(CH6N3)(N3O4) (P-1): theory against experiment

Volume. Calculations give 8.9 Å³/atom with r2SCAN+rVV10. Experiment gives 9.70 Å³/atom (diffraction).